We ran GFN1-xTB (tight binding) on C12GePb2Si9 (No. 156) and found that its volume is 12.1 Å^3/atom.
When CoNiSi4 (No. 141) is calculated with LDA, the volume is 12.3 Å^3/atom.
We ran MACE-MPA-0 (machine-learned potential) on K2NbO6Ta (No. 123) and found that its volume is 13.2 Å^3/atom.
When BaCeF2O2 (No. 160) is calculated with PBE+U, the volume is 17.1 Å^3/atom.
We ran PBE+D3(BJ) on GaSe (P-6m2) and found that its volume is 24.4 Å^3/atom. Measurements on it find a volume of 24.14 Å³/atom (diffraction).
We ran PBE on NaCuMoN2 (P-4m2) and found that its volume is 14.8 Å^3/atom.
When Ba2TiMnO6 (P4/mmm) is calculated with PBEsol (remark: not the ground state), the volume is 12.2 Å^3/atom.
We ran PET-OMat-S (machine-learned potential) on CGe6Si3 (No. 8) and found that its volume is 20.0 Å^3/atom.
When LiN4NaNb2 (No. 10) is calculated with MACE-MPA-0 (machine-learned potential), the volume is 11.6 Å^3/atom.
We ran SevenNet-0 (machine-learned potential) on zinc-blende Si0.5Ge0.5 and found that its volume is 21.9 Å^3/atom.
When C7Nb4PTa4 (No. 44) is calculated with PBE, the volume is 12.2 Å^3/atom.
When N3Ti2Zr (No. 164) is calculated with PBEsol, the volume is 10.1 Å^3/atom.